In the lab, unstrained CdGa2Se4 (I-4) shows an electron mass of 0.14 m_e (single crystal, 13 K, analysis of measured exciton spectra).
Q: What does DFT (PBE) give for defect chalcopyrite CdGa2Se4 (I-4) (-1.5% biaxial strain in the (001) plane)?
A: The average electron effective mass is 0.14 m_e.

Q: What does DFT (PBEsol) give for AlNbO4 (I-4m2) (remark: doubtful)?
A: The average electron effective mass is 0.53 m_e.

Task: estimate the DFT (PBEsol) result for LuTaO4 (P-4m2) (at 4.5 GPa) (remark: doubtful).
Answer: average electron effective mass 0.64 m_e

Q: What does PBE+D3(BJ) give for vacancy-ordered double perovskite Cs2PbCl6 (+1.5% uniaxial strain along [111])?
A: The average electron effective mass is 0.64 m_e.

Q: What does DFT-LDA give for BaFCl (P4/nmm)?
A: The average electron effective mass is 0.51 m_e.

Q: What does DFT (PBE) give for 2H delafossite CuAlO2?
A: The average electron effective mass is 0.68 m_e.

Task: estimate the DFT (PBE) result for Cs2AuInCl6 (Pmn21).
Answer: average electron effective mass 0.63 m_e

Q: What does rev-vdW-DF2 give for InB2N3 (Cmcm)?
A: The average electron effective mass is 0.43 m_e.

Q: What does DFT (PBE) give for Ga6AlN7 (C2/m) (+1% biaxial strain in the (100) plane, other dimensions held) (remark: doubtful)?
A: The average electron effective mass is 0.24 m_e.

Q: What does r2SCAN meta-GGA give for MgZnO2 (R3m) (+2.4% biaxial strain in the (0001) plane, other dimensions held)?
A: The average electron effective mass is 0.27 m_e.

Task: estimate the DFT-LDA result for Cs2Sn2Cl5Br (Cmmm).
Answer: average electron effective mass 0.11 m_e

Task: estimate the r2SCAN meta-GGA result for In3AlN4 (Pm) (-3% biaxial strain in the (001) plane).
Answer: average electron effective mass 0.12 m_e

Q: What does r2SCAN+D3(BJ) give for InGa2Al2As5 (I-4m2) (+3% biaxial strain in the (001) plane)?
A: The average electron effective mass is 0.07 m_e.

Q: What does rVV10+U give for MgCd2Zn2S5 (R3m) (at 2 GPa)?
A: The average electron effective mass is 0.17 m_e.

Q: What does GFN1-xTB (tight binding) give for AlB3N4 (Pmm2) (at 0.5 GPa) (remark: doubtful: it relaxed to a cell whose proportions differ from the given one's by over 8%)?
A: The average electron effective mass is 1.35 m_e.

Q: What does DFT (PBE) give for a 2D form of YI3?
A: The average electron effective mass is 1.36 m_e.

Task: estimate the DFT (PBEsol) result for Zn5S2Te3 (R3m) (-1.5% uniaxial strain along [1-100]) (remark: doubtful: the gap is so narrow that the bands may be inverted).
Answer: average electron effective mass 0.10 m_e

Task: estimate the DFT-LDA result for B1 CsF.
Answer: average electron effective mass 0.56 m_e

In the lab, unstrained SiC (zincblende, F-43m) shows an electron mass of 0.31 m_e.
Task: estimate the PW91 result for beta-SiC (+1.5% uniaxial strain along [110]) (remark: doubtful: the result may have an error that comes from the set-up or the analysis).
Answer: average electron effective mass 0.29 m_e

Task: estimate the DFT (PBEsol) result for ScInSi2O7 (C2) (+1.5% shear strain between [010] and [001]).
Answer: average electron effective mass 0.52 m_e

Task: estimate the DFT (PBEsol) result for Ga4B3P7 (Cm) (+3% uniaxial strain along [001]).
Answer: average electron effective mass 0.32 m_e

Q: What does DFT (PBE) give for a 2D form of SnSSe (+6% biaxial strain in its plane)?
A: The average electron effective mass is 0.42 m_e.

Task: estimate the revPBE+D3 result for SnGeSi4O12 (C2) (+2% biaxial strain in the (001) plane).
Answer: average electron effective mass 0.70 m_e

Task: estimate the r2SCAN+D3(BJ) result for Mo2SSe3 (Imm2) (+2% biaxial strain in the (010) plane, other dimensions held).
Answer: average electron effective mass 0.61 m_e